{"formula": "RbNaPb2Cl6", "sg": "P4/mmm", "case": "at 1.5 GPa", "xc": "LDA", "orientationally averaged effective hole mass (harmonic average) [mₑ]": 0.114}
{"formula": "MgSeSrTe", "sg": "R3m, #160", "xc": "GGA-PBE", "mass per unit volume [g/cm^3]": 4.583, "mean nearest-neighbor separation [Å]": 2.975, "cell parameter a [Å]": 4.334, "c-axis lattice parameter [Å]": 21.28, "mean distance between the strontium site and the 6 closest atoms [Å]": 3.207}
{"formula": "LuCr6Ge6", "sg": "P6/mmm", "xc": "GGA-PBE", "ΔHf [eV per atom]": -0.19}
{"formula": "L12 Al3Sc", "xc": "GGA-PBEsol", "V/N [A^3/atom]": 16.8}
{"formula": "BaBi2Mg2", "sg": "P-3m1, #164", "case": "uniaxial strain ∥ [0001]: +2.4%", "xc": "PET-OMat-S (machine-learned potential)", "energy relative to the unstrained structure [meV atom⁻¹]": 2.752, "σ (uniaxial, tension positive) [GPa]": 1.059}
{"formula": "Ag2Se", "sg": "Pn-3m", "xc": "PBE+D3", "remark": "doubtful", "me* [mₑ]": 0.27, "experiment": "Ag2Se (P212121): electron mass 0.12 m_e"}
{"formula": "CrHfN2", "sg": "Pmm2, #25", "xc": "PET-OMat-S (machine-learned potential)", "Hill shear modulus [GPa]": 157.4, "polycrystalline Young's modulus (Hill) [GPa]": 384.4, "Voigt-Reuss-Hill Poisson ratio ν_VRH": 0.221, "longitudinal wave speed cL in a polycrystal [km s⁻¹]": 6.397, "shear sound speed (polycrystalline) [km s⁻¹]": 3.827, "θD from the mean sound velocity [K]": 585.5}
{"formula": "LiCuO2", "sg": "C2/m", "case": "at 2.5 GPa", "xc": "GW (G0W0 from LDA)", "calculated band gap [eV]": 1.61}
{"formula": "Mn2MoSi", "sg": "Fm-3m, #225", "xc": "PET-OMat-S (machine-learned potential)", "longitudinal wave speed cL in a polycrystal [km s⁻¹]": 7.077, "shear sound speed (polycrystalline) [km s⁻¹]": 3.604, "θD from the mean sound velocity [K]": 524.1}
{"formula": "O5S2Ti2Y2", "sg": "I4/mmm, #139", "case": "under 8 GPa", "xc": "PET-MAD-S 1.6+D3(BJ) (machine-learned potential)", "V/N [A^3/atom]": 13.9}
{"formula": "LuTaO4", "sg": "P-4m2", "xc": "GGA-PBEsol", "remark": "doubtful", "me* [mₑ]": 0.64}
{"formula": "CsLuSeTe", "sg": "Pmm2, #25", "xc": "PET-MAD-S 1.6 (machine-learned potential)", "remark": "without LO-TO splitting", "top zone-centre optical mode [1/cm]": 175}
{"formula": "cubic SrTiO3", "sg": "Pm-3m", "xc": "GGA-PBE", "Voigt-Reuss-Hill Poisson ratio ν_VRH": 0.231, "longitudinal wave speed cL in a polycrystal [km s⁻¹]": 8.241, "shear sound speed (polycrystalline) [km s⁻¹]": 4.876, "θD from the mean sound velocity [K]": 697.7, "experiment": "Poisson's ratio 0.24, longitudinal speed of sound 8.029 km/s (perovskite, 298 K, Hill average of single-crystal elastic constants, ultrasonic pulse), transverse speed of sound 4.778 km/s (perovskite, cubic, 298 K, Hill average of single-crystal constants, ultrasonic pulse), Debye temperature 689.6 K (perovskite, cubic, 298 K, from elastic constants, Hill average of single-crystal constants, ultrasonic pulse)"}
{"formula": "Fe2P2V", "sg": "Pbcm, #57", "xc": "GGA-PBE", "cell parameter a [Å]": 6.766, "unit-cell parameter b [Å]": 6.760, "c-axis lattice parameter [Å]": 4.960}
{"formula": "BiSbTe3", "case": "nanosheet", "xc": "PBE+D3", "remark": "without LO-TO splitting", "top zone-centre optical mode [1/cm]": 167}
{"formula": "ordered Sc0.5Al0.5N", "sg": "C2/m, #12", "xc": "HSEsol", "calculated Eg (direct) [eV]": 2.811}
{"formula": "Ni3Pd", "sg": "Cmmm, #65", "case": "uniaxial strain ∥ [001]: +1%", "xc": "r²SCAN", "remark": "doubtful", "average Fermi velocity [10⁵ m/s]": 3.282}
{"formula": "Al2Sn", "sg": "P-3m1, #164", "xc": "PET-MAD-S 1.6 (machine-learned potential)", "remark": "without LO-TO splitting", "top zone-centre optical mode [1/cm]": 295}
{"formula": "Cr2MoSi6", "sg": "C222, #21", "xc": "GGA-PBEsol", "V/N [A^3/atom]": 12.3}
{"formula": "ZrN", "sg": "P63/mmc", "case": "+2.25% biaxial strain in the (10-10) plane", "xc": "PET-OMat-S (machine-learned potential)", "frequency of the lowest Γ-point optical mode (negative values denote imaginary frequencies) [1/cm]": 145.3}
{"formula": "3C-BaO3Ru", "case": "at the lattice parameters of SrRuO3", "xc": "GGA-PBE", "calculated band gap [eV]": 0.00}
{"formula": "B3CoNi2", "sg": "Amm2, #38", "xc": "r²SCAN", "density of states within about 0.4 eV of the Fermi energy [states/eV per atom]": 0.374}
{"formula": "Cu4Mn", "sg": "R-3m, #166", "case": "under 4.5 GPa", "xc": "GGA-PBE", "density of states within about 0.2 eV of the Fermi energy [states/eV per atom]": 0.573, "spin polarization ratio near the Fermi energy [%]": -20.50, "maximum site-projected spin moment [Bohr magnetons]": 2.321}
{"formula": "anatase O2Ti", "sg": "I41/amd, #141", "case": "(001) biaxial strain, ε = -1.2%", "xc": "GGA-PBEsol", "V/N [A^3/atom]": 11.3, "experiment": "unstrained O2Ti (I41/amd): volume 11.36 Å³/atom (diffraction)"}
{"formula": "OZn", "sg": "F-43m, #216", "xc": "PBE+D3(BJ)", "V/N [A^3/atom]": 12.1, "experiment": "OZn (P63mc): volume 11.80 Å³/atom (diffraction)"}
{"formula": "MoS2Se2Ti", "sg": "P3m1, #156", "xc": "GFN1-xTB (tight binding)", "remark": "doubtful: it relaxed to a cell whose proportions differ from the given one's by over 8%", "V/N [A^3/atom]": 18.7}
{"formula": "ordered Cd0.5Zn0.5S", "sg": "P3m1, #156", "xc": "GGA-PBEsol", "calculated band gap [eV]": 1.30}
{"formula": "AsCdPd5", "sg": "P4/mmm, #123", "case": "uniaxial strain ∥ [001]: -0.75%", "xc": "MACE-MPA-0 (machine-learned potential)", "V/N [A^3/atom]": 16.6}
{"formula": "δ2-MoN", "case": "uniaxial strain ∥ [11-20]: +4.5%", "xc": "GGA-PBEsol", "c-axis lattice parameter [Å]": 5.587, "mass per unit volume [g/cm^3]": 9.113, "mean nearest-neighbor separation [Å]": 2.162, "minimum first-shell coordination distance d_min of N [Å]": 2.162, "d_max from N to its first coordination shell [Å]": 2.177, "⟨ε⊥⟩ [%]": -1.086, "experiment": "unstrained MoN (hexagonal): density 9.18 g/cm³ (theoretical density)"}
{"formula": "GeNi3Si2", "sg": "P21/m, #11", "case": "(001) biaxial strain, ε = -1%", "xc": "GGA-PBEsol", "density of states within about 0.4 eV of the Fermi energy [states/eV per atom]": 0.302, "energy relative to the unstrained structure [meV atom⁻¹]": 2.077, "average of the two in-plane principal stresses (tension taken as positive) [GPa]": -2.737}
{"formula": "Pb4S2SeTe", "sg": "Pm, #6", "xc": "rev-vdW-DF2", "ΔHf [eV per atom]": -0.53}
{"formula": "TaPt2S4Se2", "sg": "P-3m1", "xc": "optB88-vdW", "density of states within about 0.2 eV of the Fermi energy [states/eV per atom]": 0.325}